DFT results

InNbO4 in P2/c by r2SCAN, Reuss's bound at 300 K -> Reuss bulk modulus KR at room temperature (r2SCAN) 177.4 GPa [experiment: bulk modulus 179 GPa (powder, synchrotron X-ray diffraction under pressure)]
orthorhombic lanthanum iridium selenide (La4IrSe3) in Cmmm by r2SCAN+rVV10 -> computed energy band gap 0.00 eV
rhombohedral silver scandium sulfide (AgScS2) in R3m by r2SCAN meta-GGA -> dominant Raman peak position (shifts > 50 cm⁻¹) 199 cm-1, scattering efficiency S of the strongest band at Raman shifts above 50 cm⁻¹ 672.5 10⁻⁹ per cm and steradian, total Raman dS/dΩ (non-LO modes with ω > 50 cm⁻¹) 1702.3 10⁻⁹ per cm and steradian, integrated intensity of the strongest Raman mode normalized to the total spectral area 40 %, highest Γ-point phonon frequency without LO–TO splitting 367 cm-1
Sr2GaSbO6 in I4/m, (211) surface by r2SCAN+rVV10 (remark: may be polar) -> surface energy 1.67 J m-2